Calculated properties

Q: What does r²SCAN give for CaGa in Cmcm, No. 63?
A: The shear modulus G is 27 GPa and the elastic modulus is 66 GPa.

Q: What does r²SCAN give for Ce2Nd2O7 in Cmcm, No. 63?
A: The mass density is 6.74 g/cc and the formation energy with respect to competing phases is 60 meV per atom.

Task: estimate the r²SCAN result for Hf2Rh3In2 in R-3m.
Answer: calculated energy band gap 0.00 eV

Q: What does r2SCAN+rVV10 give for Cl4K2Mg in I4/mmm, No. 139?
A: The self-trapped hole level depth is 2.87 eV, the self-trapped hole (STH) binding energy is 1.03 eV and the activation energy for hole hopping is 0.191 eV.

Task: estimate the r²SCAN result for AuSr4Zn3 in P4/mmm, No. 123.
Answer: formation enthalpy -0.31 eV per atom

Task: estimate the r²SCAN result for a (101) slab of tetragonal BFe3 in I-4, No. 82.
Answer: surface energy σ 2.61 J m-2

Q: What does r2SCAN+rVV10 give for Ga2GeN4Zn in I-42m, No. 121?
A: The mass density is 6.14 g/cc, the formation energy with respect to competing phases is 5 meV per atom and the E_coh is 4.42 eV per atom.

Task: estimate the the study of a defect (r2SCAN, against HSE06's band edges) result for interstitial C in Ca2Hf3O8 in C2/m.
Answer: E_form (mid-gap Fermi level, growth conditions favoring the defect) 4.01 eV and ΔEf of the interstitial (EF at mid-gap, μ of the pure element) 4.01 eV

Q: What does r2SCAN+rVV10 give for AuOsSc2 in Fm-3m, No. 225?
A: The calculated energy band gap is 0.00 eV.

Task: estimate the r²SCAN result for cubic antiperovskite Ca3GeO in Pm-3m.
Answer: V/N 20.8 Å3/atom
In experiments on it, the volume is 21.14 Å³/atom (diffraction).

Task: estimate the r2SCAN+rVV10 result for a (011) slab of Mo4O11Y4 in Pbam, No. 55.
Answer: surface energy σ 2.21 J m-2

Q: What does r²SCAN give for Ga2Ge3Te2Zn in C2, No. 5?
A: The mass density is 5.34 g/cc, the formation energy with respect to competing phases is 125 meV per atom and the E_coh is 3.05 eV per atom.

Task: estimate the the study of adsorption in HSE06 (starting from r2SCAN's structures) result for a (31-1) slab of N3Sc2Ti2 in C2/m, No. 12.
Answer: H adsorption energy (HSE06) -0.904 eV

Task: estimate the the study of a defect (r2SCAN+rVV10, against HSE06's band edges) result for Ge on Te's site in MgCd3Te4 in P-43m.
Answer: E_form (mid-gap Fermi level, growth conditions favoring the defect) 2.27 eV

Task: estimate the r²SCAN result for C3TiZr2 in P-3m1, No. 164.
Answer: V/N 12.1 Å3/atom

Q: What does HSEsol give for As3RbSn3 in Pnma, No. 62?
A: The V/N is 29.8 Å3/atom.